First-principles data

Task: estimate the HSE result for ZrGa7 (space group Fm-3m).
Answer: volume 18 Å³ per atom

Q: What does r2SCAN+D3(BJ) give for ZnIn2SnN4 (space group I-4)?
A: The volume is 14 Å³ per atom.

As measured, CdSe (P63mc) has a volume of 28.05 Å³/atom (diffraction).
Task: estimate the PET-OMAD-S (machine-learned potential) result for cadmium selenide (space group P4<sub>2</sub>/mnm, No. 136).
Answer: volume 30 Å³ per atom

Q: What does HSE give for Al<sub>4</sub>AsBi<sub>3</sub> (space group Pmm2, No. 25)?
A: The volume is 29 Å³ per atom.

When Zn3Ta2O8 (C2/c) is measured, the volume is 12.26 Å³/atom (diffraction).
Q: What does r2SCAN+D3(BJ)-ATM give for Zn3Ta2O8 (space group Cmce)?
A: The volume is 12 Å³ per atom.

Task: estimate the r²SCAN result for Ba<sub>4</sub>SbBr<sub>5</sub> (space group Immm, No. 71).
Answer: volume 43 Å³ per atom

Task: estimate the PET-OMat-S (machine-learned potential) result for ordered Cd<sub>0.5</sub>Hg<sub>0.5</sub>S (space group R3m, No. 160) (at 1.5 gigapascals).
Answer: volume 26 Å³ per atom

Q: What does GGA-PBEsol give for Cu<sub>3</sub>Rh<sub>2</sub> (space group I4/mmm, No. 139)?
A: The volume is 12 Å³ per atom.

In experiments on unstrained CaCO3 (R-3c), the volume is 12.22 Å³/atom (diffraction).
Q: What does PET-MAD-S 1.6 (machine-learned potential) give for calcite (calcium carbonate) (biaxially strained by +0.75% in the (10-10) plane)?
A: The volume is 12 Å³ per atom.

Q: What does PET-OMat-S (machine-learned potential) give for ordered AlSb<sub>0.25</sub>As<sub>0.75</sub> (space group Pm-3m, No. 221)?
A: The volume is 20 Å³ per atom.

Task: estimate the LDA result for Ca2SnS3 (space group P-3m1).
Answer: volume 22 Å³ per atom

Q: What does r²SCAN give for Ta2W2MoN5 (space group P3m1)?
A: The volume is 10 Å³ per atom.

Q: What does GGA-PBEsol give for Ag4BrCl3 (space group Amm2)?
A: The volume is 28 Å³ per atom.

Q: What does GGA-PBEsol give for ZrTiFeAl3 (space group R3m)?
A: The volume is 16 Å³ per atom.

Q: What does r2SCAN-L give for PdHf<sub>2</sub>Si<sub>2</sub> (space group Immm, No. 71) (at 3 gigapascals)?
A: The volume is 16 Å³ per atom.

Q: What does SevenNet-0 (machine-learned potential) give for Zr<sub>2</sub>CO (space group R-3m, No. 166)?
A: The volume is 13 Å³ per atom.